Calculated properties

Within SevenNet-0 (machine-learned potential), open-framework silicon (Si24) ((100) biaxial strain, ε = +1.5%) is found to have a volume of 22.4 Å³/atom. As measured, unstrained Si (Fd-3m) has a volume of 20.02 Å³/atom (298 K, diffraction).